Computed values

LaCoSi2 in R-3m was studied in r2SCAN meta-GGA, where its total magnetic moment per atom equals 0.00 μ_B/atom. Within r2SCAN meta-GGA, Cu3O5Si in P21/m (remark: the magnetic order is undecided) is found to have a total magnetic moment per atom of 0.00 μ_B/atom. C3CrMo3 in Pmn21 was studied in r2SCAN meta-GGA, where its total magnetic moment per atom equals 0.00 μ_B/atom. MnCo3 in Immm was studied in r2SCAN meta-GGA, where its total magnetic moment per atom equals 2.27 μ_B/atom. As measured, Co0.75Mn0.25 (alloy, Fm-3m) has a saturation moment per atom of 0.5 μB (magnetisation). Cu2GeO6Zr in I4/mmm was studied in r2SCAN meta-GGA, where its total magnetic moment per atom equals 0.01 μ_B/atom. Na5HfP3 in P21/c was studied in HSE06 hybrid DFT, where its total magnetic moment per atom equals 0.00 μ_B/atom. Within r2SCAN+rVV10, Mn2PtTe in I4/mmm is found to have a total magnetic moment per atom of 0.00 μ_B/atom. Within rev-vdW-DF2, Sb2SiTe4 in R-3m is found to have a total magnetic moment per atom of 0.00 μ_B/atom. Within r2SCAN meta-GGA, RhTaZn in I4mm is found to have a total magnetic moment per atom of 0.00 μ_B/atom. CoTaS4 in Cm was studied in r2SCAN+rVV10, where its total magnetic moment per atom equals 0.00 μ_B/atom. trititanium pentaoxide (Ti3O5) in C2/c was studied in r2SCAN+U, where its total magnetic moment per atom equals 0.00 μ_B/atom. Co2NiP in I-4 was studied in r2SCAN+rVV10 (remark: the magnetic order is undecided), where its total magnetic moment per atom equals 0.28 μ_B/atom. AlInNi2O5 in C2/m was studied in r2SCAN+U, where its total magnetic moment per atom equals 0.00 μ_B/atom. Within r2SCAN meta-GGA, Li4O5Se in I4/m is found to have a total magnetic moment per atom of 0.00 μ_B/atom. AuMnPTi in P4/mmm was studied in r2SCAN+rVV10 (remark: the magnetic order is undecided), where its total magnetic moment per atom equals 0.50 μ_B/atom. Within r2SCAN meta-GGA, F12MgSi2Sr in P-3 is found to have a total magnetic moment per atom of 0.00 μ_B/atom.